DFT results

In experiments on Ag2ZnGeS4 (phase not stated), the band gap is 2.5 eV (powder). When kesterite Ag2ZnGeS4 (I-4) is calculated with PBEsol+SOC, the calculated band-gap energy is 0.9 eV.
Measurements on SnSSe (alloy, P-3m1) find a band gap of 1.59 eV (nanostructure, diffuse reflectance). We ran HSE06 on SnSSe (I2₁2₁2₁) (keeping the GeSSe lattice) and found that its calculated band-gap energy is 2.5 eV.
When Ag2SnSeSTe (Cc) is calculated with optB88-vdW (remark: doubtful: the gap is so narrow that the bands may be crossed or inverted), the calculated band-gap energy is 0.0 eV.
When HPbSeCl (C2/m) ((001)-plane biaxial strain: -1.5%) is calculated with HSE06, the calculated band-gap energy is 2.4 eV.